Computed values

Crystal	Space group	lab value	Functional	Volume [Å³/atom]
Ga4V2O9	C2/m	-	r²SCAN+U	10.8
Y<sub>5</sub>Ga<sub>2</sub>Sb<sub>2</sub>	Cmce	-	r²SCAN+rVV10	26.5
Sc<sub>2</sub>TiO<sub>5</sub>	Cmc2<sub>1</sub>	-	r²SCAN+rVV10	12.4
Sc2RhCu	Pmma	-	r2SCAN meta-GGA	16.8
GaThSbO<sub>6</sub>	P312	-	r2SCAN meta-GGA	13.0
PdBr	R-3m	-	optB86b-vdW	22.0
CuNb2Te4	Pm	-	r²SCAN+rVV10	24.5
CaNb<sub>2</sub>O(P<sub>4</sub>O<sub>13</sub>)(P<sub>2</sub>O<sub>7</sub>)	C2/m	volume = 14.41 Å³/atom (diffraction)	r2SCAN meta-GGA	13.9
LiLuSe<sub>2</sub>	R-3m	-	r2SCAN meta-GGA	22.2
Zn<sub>2</sub>SiS<sub>4</sub>	I-4	-	B3LYP	21.4
Sb2OS2	P4/nmm	Sb2OS2 (P-1): volume = 21.36 Å³/atom (diffraction)	vdW-DF-cx	19.8
Be<sub>4</sub>Te<sub>3</sub>Se	I-42m	-	r²SCAN+rVV10	21.0
HfTeS	P3m1	-	optB86b-vdW	26.0
MgCdZn<sub>2</sub>Te<sub>4</sub>	I-42m	-	r²SCAN+rVV10	31.0
CdIrF<sub>6</sub>	R-3	-	r2SCAN meta-GGA	14.0
Zn<sub>2</sub>GeTe<sub>4</sub>	I-42m	-	r²SCAN+rVV10	30.3